Computed values

- SnSi2S6 (C2/c): r2SCAN volume 24.0 A^3/atom
- tetragonal La12AgIn3 (P4/mmm, #123): r2SCAN volume 32.4 A^3/atom
- tetragonal ordered Hf0.5Zr1.5Ag (P4mm, #99): r2SCAN volume 21.1 A^3/atom
- monoclinic La2CoCuZn (P21/m, #11): r2SCAN volume 21.6 A^3/atom
- InGaZrBr6 (P-31c): r²SCAN+rVV10 volume 34.1 A^3/atom
- monoclinic CeSBr3 (C2/m, #12): r²SCAN+U volume 31.0 A^3/atom
- monoclinic Hg3Tl6SeS2 (C2/m, #12): r²SCAN+rVV10 volume 29.6 A^3/atom
- Cs2(UO2)2(SO4)3 (P-421m): r2SCAN volume 16.7 A^3/atom [experiment: volume = 16.30 Å³/atom (150 K, diffraction)]
- monoclinic K2Mo2O7 (C2/m, #12): r2SCAN volume 20.2 A^3/atom [experiment: K2Mo2O7 (P-1): volume = 15.79 Å³/atom (diffraction)]
- monoclinic Cs2NpSnTe4 (P2/m, #10): r²SCAN+rVV10 volume 40.2 A^3/atom
- monoclinic HgZr(AsO4)2 (C2/m, #12): r2SCAN volume 15.8 A^3/atom
- TiIrPtZn (I-4m2): r2SCAN volume 14.4 A^3/atom
- monoclinic Sr2RuN2 (C2/m, #12): r2SCAN volume 18.5 A^3/atom
- Rb2NiBr2Cl2 (Cmmm): r²SCAN+U+rVV10 volume 33.8 A^3/atom
- monoclinic Y4Co2Zn3 (P2/m, #10): r2SCAN volume 20.7 A^3/atom
- monoclinic C11H8HgI3N3O (C2/m, #12): r²SCAN+rVV10 volume 14.5 A^3/atom
- rhombohedral Sc4Pt2Cu (R-3m, #166): r2SCAN volume 19.3 A^3/atom
- cubic Sr11Al4Sn3 (Fm-3m, #225): r2SCAN volume 36.6 A^3/atom
- triclinic C9H9ClN2O2 (P-1, #2): r²SCAN+rVV10 volume 9.5 A^3/atom [experiment: volume = 10.20 Å³/atom (298 K, diffraction)]
- tetragonal PrMo2Si2C (P4/mmm, #123): r2SCAN volume 16.2 A^3/atom [experiment: volume = 16.01 Å³/atom (295 K, diffraction)]
- cubic CmAg5 (F-43m, #216): r2SCAN volume 19.8 A^3/atom
- tetragonal Li2CaEuF8 (I-4, #82): r2SCAN volume 12.1 A^3/atom
- orthorhombic Ca3Au9Ga2 (Pnnm, #58): r2SCAN volume 20.4 A^3/atom
- monoclinic ScNb5C5 (C2/m, #12): r2SCAN volume 12.3 A^3/atom